DFT results

When a neutral Se monovacancy (VSe) (next to 3 W) in WMoS<sub>2</sub>Se<sub>2</sub> (P3m1, #156) (supercell size: 24 atoms) is calculated with HSE06@PBE, the calculated widest gap near the Fermi level is 0.938 eV and the calculated gap between filled and empty levels is 0.938 eV. In experiments on WMoS2Se2 (alloy, P63/mmc), the optical gap is 1.74 eV (nanostructure, UV-Vis absorbance).

When neutral Sn on the Cd site (SnCd) in CdSnF<sub>6</sub> (R-3, #148) (supercell size: 32 atoms) is calculated with r2SCAN, the calculated widest gap near the Fermi level is 2.693 eV and the calculated gap between filled and empty levels is 2.693 eV.

We ran MS2 on CaF<sub>2</sub> (Fm-3m, #225) and found that its calculated widest gap near the Fermi level is 7.739 eV and its calculated gap between filled and empty levels is 7.739 eV. In experiments on it, the band gap is 12.1 eV.

When W substituting for Re (WRe) in ReNCl<sub>4</sub> (I4, #79) (1 out of 4) is calculated with rev-vdW-DF2, the calculated widest gap near the Fermi level is 0.917 eV and the calculated gap between filled and empty levels is 0.000 eV.

We ran HSE06@PBE on a neutral O monovacancy (VO) (site 2 of 3) in theta-Al<sub>2</sub>O<sub>3</sub> (supercell size: 30 atoms) and found that its calculated widest gap near the Fermi level is 4.770 eV and its calculated gap between filled and empty levels is 4.770 eV. As measured, undoped Al2O3 (θ, C2/m) has a band gap of 7.4 eV.

When a neutral N monovacancy (VN) in Nowotny–Juza LiZnN (supercell size: 48 atoms) is calculated with PBE, the calculated widest gap near the Fermi level is 1.306 eV and the calculated gap between filled and empty levels is 0.000 eV. When undoped LiZnN (F-43m) is measured, the band gap is 1.91 eV (at an unstated temperature).

We ran PBE0@PBE on α-quartz SiO<sub>2</sub> and found that its calculated widest gap near the Fermi level is 8.477 eV and its calculated gap between filled and empty levels is 8.477 eV. As measured, it has a band gap of 9.0 eV (quartz, approximate).

When MgZnO2 (P3m1) is calculated with LDA+U, the calculated widest gap near the Fermi level is 1.752 eV and the calculated gap between filled and empty levels is 1.752 eV. In experiments on Mg0.5Zn0.5O (alloy), the band gap is 4.5 eV (film).

We ran r2SCAN on a neutral N monovacancy (VN) (site 5 of 6) in GaAl<sub>2</sub>N<sub>3</sub> (P3m1, #156) (supercell size: 48 atoms) and found that its calculated widest gap near the Fermi level is 2.652 eV and its calculated gap between filled and empty levels is 0.000 eV. Experimentally, GaAl2N3 (alloy, P63mc) has a band gap of 4.87 eV (film, optical transmittance and reflectance).

When HfSF<sub>2</sub> (P4/mmm, #123) is calculated with PBEsol, the calculated widest gap near the Fermi level is 1.537 eV and the calculated gap between filled and empty levels is 1.537 eV.

When Ti substituting for Ta (TiTa) in Ta<sub>2</sub>O<sub>5</sub> (Cmmm, #65) (1 out of 8) is calculated with HSE06, the calculated widest gap near the Fermi level is 3.257 eV and the calculated gap between filled and empty levels is 0.000 eV. As measured, undoped Ta2O5 (phase not stated) has a band gap of 3.9 eV.

When a neutral Al monovacancy (VAl) in ScAl<sub>3</sub>N<sub>4</sub> (Pm-3m, #221) (supercell size: 32 atoms) is calculated with optB86b-vdW, the calculated widest gap near the Fermi level is 2.188 eV and the calculated gap between filled and empty levels is 0.000 eV.

We ran HSE06@PBE on a neutral Se-on-S antisite (site 3 of 3) in Pb6S5Se (P2/m) (24-atom cell) and found that its calculated widest gap near the Fermi level is 0.724 eV and its calculated gap between filled and empty levels is 0.724 eV.

When CaPbB4C4 (I422) is calculated with AM05, the calculated widest gap near the Fermi level is 0.325 eV and the calculated gap between filled and empty levels is 0.325 eV.

When O substituting for N (site 3 of 5) in Sc3InN4 (Pmmm) (1 in 16) is calculated with PBEsol, the calculated widest gap near the Fermi level is 0.463 eV and the calculated gap between filled and empty levels is 0.000 eV.

When MgZn<sub>3</sub>O<sub>4</sub> (P3m1, #156) is calculated with PBEsol, the calculated widest gap near the Fermi level is 1.142 eV and the calculated gap between filled and empty levels is 1.142 eV. When MgZn3O4 (alloy, P63mc) is measured, the band gap is 3.83 eV (film, optical absorption).

We ran LDA on FeAs<sub>2</sub> (Pnnm, #58) and found that its calculated widest gap near the Fermi level is 0.250 eV and its calculated gap between filled and empty levels is 0.250 eV. In the lab, it shows a band gap of 0.2 eV (marcasite).

When Ga substituting for Al (GaAl) in In<sub>2</sub>AlAs<sub>3</sub> (I-4m2, #119) (1 out of 5) is calculated with HSE03, the calculated widest gap near the Fermi level is 0.648 eV and the calculated gap between filled and empty levels is 0.648 eV.

We ran r2SCAN0+D4 on Cu substituting for Zn in ZnF2 (Pbcn) (25% Cu) (remark: doubtful) and found that its calculated widest gap near the Fermi level is 6.043 eV. In the lab, undoped ZnF2 (P42/mnm) shows a band gap of 7.0 eV.

When Ti substituting for Al (TiAl) (site 1 of 2) in ScInAl<sub>2</sub>O<sub>6</sub> (R3, #146) (1 out of 8) is calculated with PBEsol, the calculated widest gap near the Fermi level is 3.395 eV and the calculated gap between filled and empty levels is 0.000 eV.

When a neutral Cu interstitial in In3Al2P5 (Imm2) (30-atom cell) is calculated with PBE+D3(BJ), the calculated widest gap near the Fermi level is 1.319 eV and the calculated gap between filled and empty levels is 0.000 eV. In experiments on In3Al2P5 (alloy, P63mc), the band gap is 2.23 eV (nanostructure, 300 K, photoluminescence).

We ran PBEsol0 on HfTiZr2O8 (C222) and found that its calculated widest gap near the Fermi level is 5.371 eV and its calculated gap between filled and empty levels is 5.371 eV.

We ran HSE03 on a neutral Se vacancy (site 2 of 2) in CdZnSe2 (Pmc21) (32-atom cell) and found that its calculated widest gap near the Fermi level is 1.839 eV and its calculated gap between filled and empty levels is 1.839 eV. When undoped CdZnSe2 (alloy, F-43m) is measured, the band gap is 2.1 eV (experimental value quoted from Adachi's 2009 compilation).

When I substituting for Se (ISe) in NaCrSe<sub>2</sub> (R-3m, #166) (1 out of 14) is calculated with LDA, the calculated widest gap near the Fermi level is 0.474 eV and the calculated gap between filled and empty levels is 0.000 eV.